First-principles data

[PBEsol+U] CsAgF2 (space group #166): average volume per atom = 19.0 Å³ per atom
[DFT (PBEsol)] AlVGe2 (space group #160): DOS near EF (about ±0.2 eV) = 0.727 states/eV per atom, average Fermi velocity = 4.377 10⁵ m/s
[r2SCAN meta-GGA] boron nitride (BN) (space group #187), +1.5% biaxial strain in the (0001) plane (remark: doubtful): mh* (harmonic average over directions) = 0.976 m₀
[PBE0@PBE] Sn2GeSiO8 (space group #65), -3% uniaxial strain along [010]: computed lowest direct bandgap = 4.193 eV
[PET-OMat-S (machine-learned potential)] ordered Sn0.25Ge0.75Te (space group #166) (remark: without LO-TO splitting): highest-frequency Γ mode without LO–TO splitting = 158 1/cm
[MACE-MPA-0 (machine-learned potential)] CoNi2TeO6 (space group R3): Voigt–Reuss–Hill shear modulus = 68.10 GPa, Hill-averaged Young's modulus = 180.2 GPa, elastic stiffness constant C11 = 281.5 GPa, elastic stiffness constant C12 = 133.4 GPa, elastic stiffness constant C13 = 104.7 GPa, elastic stiffness constant C33 = 283.1 GPa
[PET-OMat-S (machine-learned potential)] D023 hafnium trialuminide, +3% biaxial strain in the (110) plane: average volume per atom = 18.0 Å³ per atom
[DFT (PBEsol)] CaHfFe4 (space group F-43m): density = 8.616 g/cm³, average nearest-neighbour interatomic distance = 2.606 Å, length of lattice vector a = 6.984 Å, average distance from the Hf site to its 16 nearest neighbors = 2.927 Å
[DFT-LDA] titanium (Ti) (space group #225): average volume per atom = 16.0 Å³ per atom; vs expt.: Ti (P63/mmc): volume = 17.66 Å³/atom (diffraction)
[DFT (PBEsol)] cubic antiperovskite Na3OCl: average volume per atom = 18.0 Å³ per atom; vs expt.: volume = 18.18 Å³/atom (diffraction)
[r2SCAN meta-GGA] HfZrSi2 (space group Pmc21), +2.4% shear strain between [001] and [010]: DOS near EF (about ±0.2 eV) = 0.230 states/eV per atom
[DFT (PBEsol)] CoNiO2 (space group P2/m) (remark: doubtful: the run may have ended in a false, metastable or unconverged electronic or spin state): computed E_gap = 0.00 eV
[MACE-MPA-0+D3(BJ) (machine-learned potential)] As2S2Te (space group #109): average volume per atom = 26.3 Å³ per atom
[DFT (PBEsol)] K2NaCl3 (space group #164), -1.5% biaxial strain in the (0001) plane (remark: without LO-TO splitting): highest-frequency Γ mode without LO–TO splitting = 208 1/cm
[DFT (PBE)] ordered NiGe0.25Si0.75 (space group #146): heat of formation = -0.32 eV/atom
[DFT (PBEsol)] zirconium(IV) oxide (ZrO2) (space group #12), on the lattice of TiO2 (remark: doubtful: a control may not isolate what it is meant to, or may not be quite as described): electron effective mass m* = 1.64 m₀
[DFT (PBEsol)] LiAgCO3 (space group #1), P1 order with 67% unlike pairs: heat of formation = -1.34 eV/atom
[PBE+D3(BJ)] VPtSSe3 (space group #156), +3% shear strain between [1-100] and [0001]: computed E_gap = 0.00 eV
[DFT (PBE)] GaB2As3 (space group Imm2): minimum optical phonon frequency ω_min at the Γ point (imaginary modes negative) = 97.45 1/cm
[PET-OMat-S (machine-learned potential)] Mg4CePtAg2 (space group R-3m), -0.5% uniaxial strain along [11-20]: elastic strain energy = 0.088 meV/atom, applied uniaxial stress (σ > 0 for tension) = -0.240 GPa
[SevenNet-0+D3(BJ) (machine-learned potential)] CdHg2Te3 (space group P3m1): minimum optical phonon frequency ω_min at the Γ point (imaginary modes negative) = 16.49 1/cm
[r2SCAN meta-GGA] MnGa (space group #123), on the lattice of TiGa: DOS near EF (about ±0.2 eV) = 0.591 states/eV per atom, average Fermi velocity = 5.166 10⁵ m/s, electron spin polarization in an energy window around EF = -41.52 %, highest spin magnetic moment among all atomic sites = 3.686 μB
[DFT (PBEsol)] BiSbSTe2 (space group #6), +2.25% biaxial strain in the (001) plane, other dimensions held: computed lowest direct bandgap = 0.362 eV
[DFT-LDA] Pb3S2Se (space group I4/mmm): average volume per atom = 25.4 Å³ per atom